{"formula": "CuTe2I", "sg": "P2_1/c", "case": "[001], [010] shear strain component = +6.75%", "xc": "PBEsol+D3(BJ)", "remark": "doubtful", "effective mass of electrons [mₑ]": 0.56}
{"formula": "TiS2", "sg": "P-3m1", "case": "-3% biaxial strain in the (0001) plane", "xc": "PBE+D3(BJ)", "strain perpendicular to the (0001) plane [%]": 1.240}
{"formula": "InSe", "case": "2D sheet, +2.4% in-plane biaxial strain", "xc": "GGA-PBE", "strain energy E_s [meV/atom]": 6.741, "mean normal membrane stress (tension positive) [N/m]": 1.396}
{"formula": "Mg2ZrSnO6", "sg": "P4/mmm", "xc": "MACE-MPA-0 (machine-learned potential)", "remark": "without LO-TO splitting", "maximum zone-center phonon frequency (no LO-TO splitting) [cm-1]": 816}
{"formula": "BNbO4", "sg": "Cmmm", "xc": "PBE+U", "effective mass of electrons [mₑ]": 0.77}
{"formula": "Cu2AsF", "sg": "P-4m2", "xc": "LDA+SOC", "electronic density of states near the Fermi level (within about 0.2 eV) [states/eV per atom]": 0.236, "Fermi-surface average of v_F [10⁵ m/s]": 6.869}
{"formula": "KYInTaO6", "sg": "P4mm", "xc": "PBE+D3(BJ)", "E_f [eV atom⁻¹]": -2.56}
{"formula": "ordered K0.5Li0.5BiO3", "sg": "R3", "xc": "GGA-PBEsol", "cell volume per atom [Å³ per atom]": 13.7}
{"formula": "YMnS3", "sg": "Pm-3m", "xc": "GGA-PBEsol", "E_f [eV atom⁻¹]": -0.98}
{"formula": "Ta4BC", "sg": "I422", "xc": "PET-OMAD-S (machine-learned potential)", "elastic modulus C44 [GPa]": 145.1, "Voigt-Reuss-Hill Poisson ratio ν_VRH": 0.260, "longitudinal wave speed c_L in a polycrystal [km s⁻¹]": 5.351, "aggregate shear-wave velocity V_S [km s⁻¹]": 3.047, "Debye temperature Θ_D from the average sound velocity [K]": 428.7}
{"formula": "ordered Hf0.5Zr0.5O2", "sg": "Pban", "xc": "SevenNet-0 (machine-learned potential)", "E_f [eV atom⁻¹]": -3.44}
{"formula": "Mg4TiSiO8", "sg": "P3m1", "xc": "revPBE", "hole effective mass (harmonic mean over directions) [mₑ]": 3.175}
{"formula": "BaMn2Sb2", "sg": "I4/mmm", "xc": "WC", "remark": "not the ground state", "electronic density of states near the Fermi level (within about 0.2 eV) [states/eV per atom]": 0.885, "spin polarization P close to the Fermi level [%]": -39.06, "maximum site-projected spin moment [μB]": 3.276, "experiment": "ordered moment 3.83 μB (tetragonal ThCr2Si2-type, single crystal, for Mn, 6 K, single-crystal neutron diffraction)"}
{"formula": "wurtzite MgTe", "xc": "PET-OMAD-S (machine-learned potential)", "cell volume per atom [Å³ per atom]": 33.3, "experiment": "volume 32.42 Å³/atom (diffraction)"}
{"formula": "CaAgGe", "sg": "P-62m", "case": "+1.5% biaxial strain parallel to (0001)", "xc": "GGA-PBEsol", "electronic density of states near the Fermi level (within about 0.2 eV) [states/eV per atom]": 0.571, "strain energy E_s [meV/atom]": 2.856, "mean in-plane stress (negative in compression) [GPa]": 1.492}
{"formula": "trigonal Mg3Sb2", "case": "fixed Mg3Bi2 cell", "xc": "PBEsol+SOC", "polycrystalline shear modulus in the Voigt-Reuss-Hill approximation [GPa]": 10.19, "Young's modulus (Voigt–Reuss–Hill average) [GPa]": 27.64, "elastic modulus C11 [GPa]": 56.91, "elastic modulus C12 [GPa]": 28.82, "elastic modulus C13 [GPa]": 14.46, "elastic modulus C33 [GPa]": 60.65, "experiment": "unstrained Mg3Sb2 (P-3m1): shear modulus 15.7 GPa (resonant ultrasound spectroscopy), Young's modulus 41 GPa (approximate value)"}